DFT results

Compound; Symmetry; Case; Theory; Remark; Result; experiment
orthorhombic perovskite LaScO3; -; -; GW (G₀W₀@HSE06); -; theoretical band gap 6.87 eV; band gap 6.0 eV (onset of optical conductivity)
ZnAl3; I4/mmm, No. 139; -; GGA-PBEsol; -; "resistivity times mean free path, ρλ (mean over directions) 5.442 10⁻¹⁶ Ω m²; resistivity times mean free path, ρλ (in the basal plane) 5.362 10⁻¹⁶ Ω m²; resistivity times mean free path, ρλ (along c) 5.609 10⁻¹⁶ Ω m²; Poisson's ratio (Hill average) 0.349; longitudinal speed of sound in a polycrystal 5.581 km/s; transverse speed of sound in a polycrystal 2.688 km/s"; -
NaLi2Sb; Fm-3m, No. 225; -; GGA-PBEsol; -; "lattice constant a 6.774 Å; density 3.389 g/cm³; mean distance to the nearest neighbour 2.933 Å"; -
HfTiZnCu; P4mm, No. 99; -; HSE; doubtful: it includes the strain energy of another functional's geometry; formation energy -0.12 eV per atom; -
Ca2ZnO3; P-3m1; -; MACE-MPA-0 (machine-learned potential); without LO-TO splitting; highest zone-center phonon 504 cm⁻¹; -
MgPt2; P-62m, No. 189; -; rev-vdW-DF2; doubtful: it includes the strain energy of another functional's geometry; formation energy -0.51 eV per atom; -
KAlS2; I-4m2, No. 119; -; rSCAN; doubtful: it includes the strain energy of another functional's geometry; formation energy -1.46 eV per atom; -
NaAu3ZrSe4; P-43m, No. 215; -; HLE16; -; theoretical band gap 1.43 eV; -
La2ZnIn3; Cm, No. 8; -; AM05; -; density of states within about 0.2 eV of the Fermi level 0.766 states/eV per atom; -
Li2Ga2Se3S; C2, No. 5; -; SevenNet-l3i5+D3(BJ) (machine-learned potential); -; formation energy -0.96 eV per atom; -
EuFeGe3; I4mm, No. 107; -; GGA-PBEsol; -; "density 7.944 g/cm³; mean distance to the nearest neighbour 2.428 Å; lattice constant a 4.255 Å; lattice constant c 9.829 Å; mean distance from the Fe site to its 5 nearest neighbours 2.290 Å"; -
BaMnSnSb; Cmcm; -; vdW-DF-cx; -; "density of states within about 0.4 eV of the Fermi level 0.654 states/eV per atom; spin polarisation near the Fermi level -28.67 %; largest spin moment on one atom 3.763 μB"; -
half-Heusler NbIrGe; F-43m, No. 216; -; GGA-PBEsol; -; electron effective mass 0.22 electron masses; -
Zn6Se5S; P31m, No. 157; -; r²SCAN; -; "mean electronic relative permittivity 6.154; long-wavelength refractive index (mean over directions) 2.481; birefringence (extraordinary less ordinary index) 0.025"; -
CdI2-type PdTe2; -; -2.25% [0001] uniaxial strain; r²SCAN; -; mean transverse strain 0.470 %; -
PbGe3Si8; P3m1, No. 156; -; HSE; -; theoretical band gap 0.00 eV; -
NaIBr6; R-3, No. 148; -; GGA-PBEsol; doubtful; "density 4.080 g/cm³; lattice constant a 6.821 Å"; -
TiPtS2Se2; P-3m1, No. 164; pressurized to 6 GPa; HSE06+D3(BJ); -; density of states within about 0.2 eV of the Fermi level 0.133 states/eV per atom; -
WC-type TaN; -; biaxially strained by -0.75% in the (10-10) plane; GGA-PBEsol; -; "density of states within about 0.2 eV of the Fermi level 0.034 states/eV per atom; energy relative to the unstrained cell 3.085 meV/atom; mean in-plane stress, positive in tension -6.318 GPa"; -
AgPdCuSn; I-4m2; -; HSE; -; volume 16.4 Å³ per atom; -
BeO; I4/m, No. 87; biaxially strained by +4.5% in the (001) plane; GGA-PBEsol; -; "lowest optical phonon at the zone centre (negative if imaginary) 254.7 cm⁻¹; mean lattice thermal conductivity at 300 K 51.52 W/(m K); lattice thermal conductivity across the c axis at 300 K 40.82 W/(m K); lattice thermal conductivity along the c axis at 300 K 72.93 W/(m K); mean lattice thermal conductivity at 300 K with a single isotope of each element 51.61 W/(m K)"; "unstrained BeO (P63mc): thermal conductivity 240 W/(m K) (298 K), thermal conductivity 2.5 W/(cm K) (approximate); unstrained BeO (bromellite, P63mc): thermal conductivity 370 W/(m K) (in the basal plane)"
InAl3AsSb3; R3m, No. 160; with the lattice vectors of InAl3PSb3; LDA; -; theoretical band gap 0.53 eV; -
RhPt2Zn; Cmmm; -; GGA-PBEsol; -; "density of states within about 0.2 eV of the Fermi level 0.760 states/eV per atom; mean Fermi velocity 5.158 10⁵ m/s; shear modulus (Hill average) 105.6 GPa; Young's modulus (Hill average) 277.7 GPa; Poisson's ratio (Hill average) 0.315; longitudinal speed of sound in a polycrystal 4.881 km/s"; -
YScIn2N4; R-3m; -; GGA-PBEsol; -; elastic Debye temperature 530.2 K; -
Ni2In-type CaH2; P6_3/mmc, No. 194; relaxed from P63/mmc; GGA-PBEsol; -; bulk modulus 53 GPa; -
Bi3AsO4F4; P1, No. 1; -; TASK; -; theoretical band gap 4.84 eV; -
NbMo2Pt; P4/mmm, No. 123; -; GGA-PBEsol; -; volume 15.7 Å³ per atom; -
Nb5Fe; Cmmm; on the lattice of V5Fe; GGA-PBEsol; without LO-TO splitting; highest zone-center phonon 393 cm⁻¹; -
AuAsTe4; C2/m, No. 12; -0.75% [100] uniaxial strain; GGA-PBEsol; without LO-TO splitting; highest zone-center phonon 159 cm⁻¹; -
L21 TaCo2Al; -; biaxially strained by -0.75% in the (001) plane; r2SCAN+SOC; -; magnetic moment 0.50 μB per atom; unstrained TaCo2Al (L2_1, Fm-3m): saturation moment per atom 0.375 μB
CdPbF6; R-3, No. 148; -; HSE; doubtful: it relaxed to a cell whose proportions differ from the given one's by over 8%; theoretical band gap 4.26 eV; -
MgCdZn2O4; Pmm2; -; r²SCAN; doubtful; hole mass (harmonic mean over directions) 0.747 m_e; -